First-principles data

Crystal, Space group, System, Method, Remark, Calculated band gap [eV], lab value
scandium(III) oxide (Sc2O3), "P6_3/mmc, #194", -, DFT-HSE06, -, 4.73, Sc2O3 (Ia-3): band gap 6.3 eV
La3LuO6, "P3m1, #156", at 15 gigapascals, DFT-PBEsol, -, 3.77, -
TaPt8, I4/mmm, -, DFT-r2SCAN, -, 0.00, -
CaMg5As4, "P-3m1, #164", biaxially strained by -3% in the (10-10) plane, DFT-HSE06, -, 1.40, -
Zn2SeTe, "P-4m2, #115", uniaxial strain ε = +0.5% along [001], HSE03, -, 1.75, "unstrained ZnSe0.5Te0.5 (alloy, F-43m): band gap 2.3 eV"
A15 Nb3Ge, Pm-3n, +1.5% uniaxial strain along [110], DFT-HSE06, -, 0.00, "unstrained Nb3Ge (A15, Pm-3n): band gap 0 eV (a metal, no gap)"
Pb4GeSn3, Amm2, "-2.4% biaxial strain in the (010) plane, other dimensions held", DFT-HSE06, -, 0.00, -
Ti4AlC2As, "P-6m2, #187", -, LDA (VWN), -, 0.00, -
ZrNbMoCu, "F-43m, #216", lattice fixed to that of ZrNbMoIr, optB88-vdW, -, 0.00, -
ScInAl2N4, R-3m, -1.2% biaxial strain in the (0001) plane, DFT-HSE06, -, 2.66, -
CuNiSb2, "P-3m1, #164", -, AM05, -, 0.00, -
Ti3Pt2Si, "P4/mmm, #123", -, HSEsol, -, 0.00, -
ZnHfF6, "Fm-3m, #225", -, DFT-r2SCAN, -, 6.89, -
Y2SSeH2, P-3m1, -, HISS+SOC, -, 3.26, -
MgTl2Se4, "P-42m, #111", -, PBEsol+D3(BJ), -, 0.28, -
Ca3NF3, "P2_1/m, #11", -, DFT-HSE06, -, 3.42, -
Ag2ZnGeS2Te2, "Fmm2, #42", -, DFT-HSE06, -, 0.20, -
Mg2RuGa3, "R-3m, #166", -, mBEEF, -, 0.00, -
B2Al4P5As, "P3m1, #156", biaxially strained by +0.75% in the (0001) plane, vdW-DF-cx, -, 0.72, -
HfZrSe2Te2, C2/m, -2.4% biaxial strain in the (100) plane, r2SCAN+rVV10, -, 0.00, -
ZrIr2Zn, "P4/mmm, #123", biaxially strained by +1.5% in the (110) plane, r2SCAN+SOC, -, 0.00, -
Sn2Si3C4Ge, "P3m1, #156", uniaxial strain ε = +0.5% along [11-20], DFT-r2SCAN, -, 0.00, -
CdZn3S2Se2, "Cmm2, #35", -, B3PW91, -, 2.63, -
Rb4Li2BiSb, "Amm2, #38", -, HSE12, -, 1.23, -
MoInO4, Cmmm, -, DFT-HSE06, -, 1.95, -
Ga7AlP8, "R3m, #160", -, SCAN+rVV10, -, 1.78, -
MgCdZnTe3, "Imm2, #44", -, DFT-HSE06, -, 2.13, -
Ru2CoAl4, "R-3m, #166", -, DFT (LDA), -, 0.00, -
BaTiNiAs2, "I-4m2, #119", -, DFT-HSE06, -, 0.44, -
MgZn4S3Te2, "Imm2, #44", uniaxial strain ε = +1% along [100], vdW-DF3-opt1, -, 0.95, -
TiSnSSe3, "Cm, #8", -, B1WC, doubtful, 0.89, -
Sr3CaMg2, "P4/mmm, #123", -, DFT-r2SCAN, -, 0.00, -